Q: What does DFT (r2SCAN) give for La2CH2 (I-4m2) (at 2 GPa)?
A: The volume is 24.7 Å³/atom.

Q: What does MEAM (force field) give for B2 nickel monoaluminide (at 8 GPa)?
A: The volume is 11.4 Å³/atom.
When NiAl (Pm-3m) at ambient pressure is measured, the volume is 11.96 Å³/atom (diffraction).

Q: What does BLYP give for TaW3N4 (Amm2)?
A: The volume is 10.9 Å³/atom.

Q: What does PET-OMAD-S+D3(BJ) (machine-learned potential) give for Al2GaNP2 (P3m1) (at 4.5 GPa)?
A: The volume is 16.1 Å³/atom.